First-principles data

Crystal & Space group & Case & Functional & Remark & CBM depth below vacuum [eV] & measured \\
\hline
TiSiO$_{4}$ & Cmmm, #65 & (100) surface plane, 12.5 Å thin film & GGA-PBEsol & - & 6.3 & - \\
SnGeS4 & I41/a & sheet, 1 layer & rev-vdW-DF2 & - & 4.5 & - \\
thortveitite-type In2Ge2O7 & C2/m & (110) surface, 5.3 Å film & LDA & - & 6.1 & - \\
Pt$_{2}$SSe$_{3}$ & Pm, #6 & ultrathin sheet, layer count 2 & optB88-vdW & doubtful & 5.2 & - \\
Pt$_{3}$S$_{2}$Se$_{4}$ & C2/m, #12 & ultrathin sheet, 1L & PBE+D3(BJ) & - & 4.3 & - \\
zinc-blende CdTe & F-43m & (110) surface, 13.8 Å film & GGA-PBE & - & 3.9 & CdTe (F-43m): electron affinity = 4.28 eV \\
SnGe$_{3}$ & R3m, #160 & (11$\bar{2}$0) surface plane, d$_{slab}$ = 4.2 Å, hydrogen termination & GGA-PBE & - & 3.4 & - \\
Zr2N2S & P63/mmc & (11-20) surface, 7.1 Å film & LDA & - & 4.3 & - \\
In$_{4}$GaSb$_{5}$ & R3m, #160 & (11$\bar{2}$0) surface plane, 9.3 Å thin film & r²SCAN & - & 3.9 & - \\
wurtzite GaAs & - & (11$\bar{2}$0) surface plane, 4.0 Å thin film & HSE06 & - & 3.4 & GaAs (F-43m): electron affinity = 4.07 eV (p-type) \\
BN & F$\bar{4}$3m, #216 & (110) surface plane, 5.1 Å thin film & r²SCAN & - & 3.5 & BN (cubic, F-43m): electron affinity = -0.3 eV \\
aluminum chloride (AlCl3) & C2/m & sheet, 1L nanosheet & PBE+D3(BJ) & - & 2.3 & - \\
MgZnSSe & P3m1, #156 & (11$\bar{2}$0) surface plane, 6.1 Å thin film & GGA-PBE & - & 3.4 & - \\
ε-In$_{2}$S$_{3}$ & - & (10$\bar{1}$1) surface plane, 11.0 Å thin film & PW91 & - & 5.5 & - \\
Ge$_{3}$C & R3m, #160 & (11$\bar{2}$0) surface plane, 3.6 Å thin film & LDA & - & 4.4 & - \\
In3Ga2Sb5 & C2 & (100) surface, 15.1 Å film & GGA-PBEsol & - & 4.2 & - \\
beta-Si$_{3}$N$_{4}$ & P6$_{3}$/m, #176 & (0001) surface plane, 7.3 Å thin film & GGA-PBE & - & 3.8 & Si3N4 (amorphous): electron affinity = 2.1 eV \\
Pb$_{2}$SSe & P4/mmm, #123 & (110) surface plane, 8.9 Å thin film & LDA & - & 3.9 & - \\
alpha-GeTe & R3m, #160 & (11$\bar{2}$0) surface plane, 6.3 Å thin film & PW91 & - & 4.4 & GeTe (R3m): electron affinity = 4.2 eV (2e+20 carriers per cm³, from Al-Al2O3-GeTe junction, tunnelling) \\
tetragonal MgH$_{2}$ & - & (100) surface plane, 15.6 Å thin film & HSE06 & - & 2.5 & - \\
zinc-blende MgTe & - & (110) surface plane, 6.9 Å thin film & rSCAN & - & 3.3 & - \\
PtS$_{2}$ & P$\bar{3}$m1, #164 & ultrathin sheet, layer count 4 & HSE06 & - & 4.8 & - \\
rhombohedral Bi$_{2}$Te$_{3}$ & R$\bar{3}$m, #166 & ultrathin sheet, layer count 2 & PBE+D3(BJ) & - & 4.4 & Bi2Te3 (R-3m): electron affinity = 5.2 eV \\
MoSSe & Cm, #8 & ultrathin sheet, 1L & PBE+D3(BJ) & doubtful & 3.7 & - \\